First-principles data

With revTPSS, we obtain for VMo2NbO8 (P2/m, monoclinic) ((100) in-plane biaxial strain of +1%) a calculated band gap Eg of 0.00 eV.
Calculations on Y2ScGaO6 (R-3, rhombohedral) (same cell size and shape as Y2ScAlO6) with mBJ yield a calculated band gap Eg of 6.03 eV.
Calculations on MgHg2ZnTe4 (P-4m2, tetragonal) (same cell size and shape as CdHg2ZnTe4) with hybrid DFT (HSE06) yield a calculated band gap Eg of 1.08 eV.
Calculations on Ba3Sc2Cu2O5S2 (I4/mmm) (+1% biaxial strain in the (110) plane, other dimensions held) with hybrid DFT (HSE06) yield a calculated band gap Eg of 2.99 eV. Experiment gives unstrained Ba3Sc2Cu2O5S2 (I4/mmm) a band gap of 3.27 eV (powder, diffuse reflectance).
With r²SCAN0, we obtain for ordered Ca3As1.5P0.5 (Cm, monoclinic) a calculated band gap Eg of 2.35 eV.
Calculations on C6H4ClNO (P2_1, monoclinic) (at p = 0.5 GPa) with M06-HF yield a calculated band gap Eg of 9.11 eV.
Calculations on ZrRuSi (P-62m, hexagonal) (uniaxially strained by +4.5% along [11-20], zero transverse strain) with DFT-PBEsol yield a calculated band gap Eg of 0.00 eV. When unstrained ZrRuSi (Fe2P type, P-62m) is measured, the band gap is 0 eV (a metal, no gap).
Calculations on AgPtAu6 (I4/mmm) (+2.25% biaxial strain in the (110) plane, other dimensions held) with OFR2 yield a calculated band gap Eg of 0.00 eV.